DFT results

| Crystal | Space group | System | Theory | Remark | Result | measured |
|---|---|---|---|---|---|---|
| Ge5SSe3Te | R3m | at 6 GPa | DFT (r2SCAN) | - | volume 21 Å^3/atom | - |
| Y2CuAu | #225 | - | HISS | without LO-TO splitting | highest Γ-point phonon frequency 170 cm^-1 | - |
| half-Heusler NbIrSn | - | - | DFT-PBEsol | doubtful | hole effective mass (harmonic mean over directions) 0.377 m0 | - |
| LuCoBN | #129 | - | MACE-MPA-0 (machine-learned potential) | - | volume 11 Å^3/atom | - |
| RbMgAsBr3Cl3 | P1 | - | BEEF-vdW | - | mixing energy relative to RbMgAsCl6 and RbMgAsBr6 in the P312 structure -1.843 meV/atom | - |
| Rh2PdAuNi4Ge4 | #107 | - | MACE-MPA-0 (machine-learned potential) | - | volume 14 Å^3/atom | - |
| Au2SnBi2 | #11 | - | SG4 | - | volume 26 Å^3/atom | - |
| Mg2PbGeN4 | #31 | - | hybrid DFT (HSE06) | - | calculated energy band gap 1.8 eV | - |
| RbPbIrH6 | #216 | - | LC-ωPBE | - | calculated smallest direct gap 8.029 eV | - |
| PbHfO3 (lead hafnium oxide) | #11 | - | DFT (r2SCAN) | - | calculated energy band gap 2.7 eV | PbHfO3 (perovskite, Pbam): band gap = 3.4 eV (optical measurement) |
| Ti2Pt2PbSi | R3m | on the lattice of Ti2Pt2GeSi | GW (G0W0@r2SCAN) | - | calculated energy band gap 1.2 eV | - |
| VRh2Cu | #40 | fixed VRh2Pt cell | DFT (r2SCAN) | - | electronic DOS in a window of about ±0.2 eV centered on the Fermi energy 0.578 states/eV per atom | - |
| Ni2PdCu3P6 | R-3 | - | hybrid DFT (HSE06) | - | ΔH_f -0.2 eV/atom | - |
| In2AlP2As | #119 | fixed Ga2AlP2As cell | MS2 | - | calculated energy band gap 1.4 eV | - |
| AgMn2InTe4 | #121 | (001)-plane biaxial strain: +1.5% | DFT (r2SCAN) | - | lowest zone-centre optic mode frequency (negative when imaginary) 38.75 cm^-1 | - |
| ordered Ba0.5Ca0.5AgAs0.5P0.5 | #12 | - | HISS+SOC | - | calculated energy band gap 0.7 eV | - |
| CaSiF6 | Fm-3m | - | AM05 | - | compression modulus 65 GPa | - |
| WTiSn2S8 | #12 | - | PET-MAD-S 1.6 (machine-learned potential) | - | ΔH_f -0.8 eV/atom | - |
| V2CO | R3m | - | HSEsol | - | calculated energy band gap 0.0 eV | - |
| In2MnZnF6 | #225 | (110)-plane biaxial strain: +2% | PBEsol+U | - | max. atomic spin moment m_s 4.539 μ_B | - |
| CN | Pnnm | -1% uniaxial strain along [010] | DFT-PBEsol | - | volume 6 Å^3/atom | - |
| Tl4AsBi3 | P-43m | - | hybrid DFT (HSE06) | - | ΔH_f 0.2 eV/atom | - |
| Nb2CN | #51 | - | DFT-PBEsol | - | ΔH_f -0.9 eV/atom | - |
| VCuAu2 | #119 | - | MACE-MPA-0 (machine-learned potential) | not the ground state | compression modulus 133 GPa | - |